Simulation summary

Within PET-OMat-S (machine-learned potential), In2AlAsSb2 [P3m1] (+3% biaxial strain in the (0001) plane, other dimensions held) (remark: without LO-TO splitting) is found to have a top optical phonon of 286 cm-1.

Within AM05, La₄SbBi₃ [#221] (remark: without LO-TO splitting) is found to have a top optical phonon of 124 cm-1.

TaRbO₃ [#38] was studied in GGA-PBE (remark: without LO-TO splitting), where its top optical phonon equals 538 cm-1.

NbHfCN [#123] was studied in GGA-PBEsol (remark: without LO-TO splitting), where its top optical phonon equals 600 cm-1.

Within PET-OMat-S (machine-learned potential), NbSi₅C₆ [#156] (remark: without LO-TO splitting) is found to have a top optical phonon of 857 cm-1.

AlGaP₂ [#115] was studied in GGA-PBE (remark: without LO-TO splitting), where its top optical phonon equals 423 cm-1.

Within PET-MAD-S 1.6 (machine-learned potential), B1 ZrN (+1.5% biaxial strain in the (001) plane) (remark: without LO-TO splitting) is found to have a top optical phonon of 485 cm-1.

Within PET-MAD-S 1.6 (machine-learned potential), Al₅P₃N₂ [#160] (remark: without LO-TO splitting) is found to have a top optical phonon of 726 cm-1.

WSiC₂ [#186] (+3% biaxial strain in the (0001) plane, other dimensions held) was studied in PET-OMat-S (machine-learned potential) (remark: without LO-TO splitting), where its top optical phonon equals 689 cm-1.

A sheet of In₂Te₃ was studied in MACE-MPA-0 (machine-learned potential) (remark: without LO-TO splitting), where its top optical phonon equals 128 cm-1.

SnAg [#221] was studied in GGA-PBE (remark: without LO-TO splitting), where its top optical phonon equals 77 cm-1.

Within DFT-LDA, zinc-blende MnSe [#216] (remark: not the ground state; without LO-TO splitting) is found to have a top optical phonon of 236 cm-1.

InN [#216] was studied in WC (remark: without LO-TO splitting), where its top optical phonon equals 445 cm-1. As measured, InN (F-43m) has a highest zone-centre phonon of 457 cm⁻¹ (film, Raman scattering).

Within GGA-PBE, tetragonal IrV (remark: without LO-TO splitting) is found to have a top optical phonon of 238 cm-1.

Within GGA-PBEsol, cubic CdCsCl₃ [#221] (+1% biaxial strain in the (001) plane) (remark: without LO-TO splitting) is found to have a top optical phonon of 243 cm-1.

ZnCdO₂ [#156] (-0.75% biaxial strain in the (0001) plane) was studied in GGA-PBEsol (remark: without LO-TO splitting), where its top optical phonon equals 543 cm-1.